Crystal & Space group & Case & Functional & Remark & Net magnetic moment [μB per atom] & measured \\
\hline
Heusler AlCo$_2$Ta & - & - & mBEEF & - & 0.50 & saturation moment per atom 0.375 μB (L2_1) \\
fluorite-type chromium dioxide & Fm$\bar{3}$m & - & rSCAN & - & 0.67 & CrO2 (tetragonal, P42/mnm): saturation moment per atom 0.667 μB (low temperature) \\
SmNi2P2 & Fmmm & - & WC & - & 0.00 & - \\
TaVTi$_4$Ga$_2$ intermetallic & I4/mmm & biaxial ε$_∥$ = +2%, (001) plane & v2-sregTM & - & 0.26 & - \\
VZr$_2$C$_2$N & I4/mmm & - & r2SCAN & - & 0.23 & - \\
D022 Pt$_3$V & - & biaxial ε$_∥$ = +1%, (100) plane & r2SCAN & - & 0.26 & unstrained Pt3V (I4/mmm): saturation moment per atom 0.025 μB (4.2 K, high-field magnetization to 150 kOe) \\
GdSnN & P4/nmm & - & PBEsol & - & 2.20 & - \\
Co4Ir2Ni3 & C2/m & - & PBEsol & - & 0.80 & - \\
OsMn$_2$C$_6$As$_6$ & P$\bar{3}$1m & - & r2SCAN & - & 0.67 & - \\
RbVCl3 & P63/mmc & - & PBEsol & not the ground state & 0.48 & - \\
τ-manganese aluminum & - & - & HISS & - & 2.05 & - \\
GdSiO & C2/m & -2% uniaxial strain parallel to [11$\bar{2}$0] & PBEsol & - & 0.00 & - \\
SrCu2F6 & P-31m & - & PBEsol & - & 0.22 & - \\
MoF$_2$Cl$_2$ & P2/c & at 4.5 GPa & HSE06 & - & 0.40 & - \\
TiSTe & P$\bar{6}$m2 & - & HSE06 & - & 0.02 & - \\
Zr$_3$MnO (zirconium manganese oxide) & Pm$\bar{3}$m & - & PBEsol+U & - & 0.75 & - \\